compound, symmetry, system, method, result, experiment
LuPt4P2 (lutetium platinum phosphide), "P4_2/mnm, no. 136", -, GGA-PBEsol, calculated density 15.28 g/cm³; mean distance to the closest neighbouring atom 2.413 Å; unit-cell edge length a 7.879 Å; lattice parameter c 3.560 Å; avg. NN distance at the Pt site (9 neighbors) 2.737 Å, -
CdCoO2 (cadmium cobalt oxide), "R-3m, no. 166", +2.4% equibiaxial strain in (0001), GGA-PBEsol, volume 11.1 Å³ per atom, -
Al3PAsSb, "P3m1, no. 156", -, GGA-PBEsol, orientationally averaged effective hole mass (harmonic average) 0.245 m_e, -
GeF2, Pnma, -, SevenNet-l3i5 (machine-learned potential), volume 16.0 Å³ per atom, GeF2 (P212121): volume = 16.73 Å³/atom (diffraction)
Li2Co3NbO8 (lithium cobalt niobium oxide), "R-3m, no. 166", -, HSE, calculated minimum direct energy gap 3.597 eV, -
periclase (magnesium oxide), -, -1.2% equibiaxial strain in (111), GW (G0W0@PBE), calculated energy gap 7.10 eV, "unstrained MgO (cubic, Fm-3m): band gap = 7.5 eV"
Ca3GeS, "Imma, no. 74", -4.5% [010] uniaxial strain, PET-OMat-S+D3(BJ) (machine-learned potential), "strain energy E_s 8.666 meV/atom; σ (uniaxial, tension positive) -2.357 GPa", -
CdGeSi2O7, C2, -, GGA-PBE, calculated density 4.735 g/cm³; mean distance to the closest neighbouring atom 1.716 Å; unit-cell edge length a 6.700 Å; b 8.241 Å; lattice parameter c 4.587 Å; conventional unit-cell parameter β 102.0 deg, -
Ba2TiSnO6 (barium titanium tin oxide), "Pmm2, no. 25", +0.5% equibiaxial strain in (010), PET-OMat-S (machine-learned potential), volume 14.2 Å³ per atom, -
ordered Si0.5Ge0.5, "P-6m2, no. 187", +1% [11-20] uniaxial strain, GGA-PBEsol, unit-cell edge length a 3.905 Å; lattice parameter c 6.434 Å; calculated density 3.913 g/cm³; mean distance to the closest neighbouring atom 2.379 Å; shortest bond length from Si to its first coordination sphere 2.364 Å; longest Si bond length in the first coordination shell 2.402 Å, -
YN (yttrium nitride), "P-6m2, no. 187", -, GGA-PBE, volume 14.9 Å³ per atom, YN (Fm-3m): volume = 14.50 Å³/atom (diffraction)
YSc2AlN4, R3m, -, GGA-PBE, elastic tensor component C33 414.5 GPa; elastic tensor component C44 120.5 GPa; Poisson's ratio (Hill) 0.239; aggregate compressional wave velocity V_P 8.666 km s⁻¹; transverse elastic wave velocity in the polycrystal 5.075 km s⁻¹; Debye temperature from elastic constants 741.5 K, -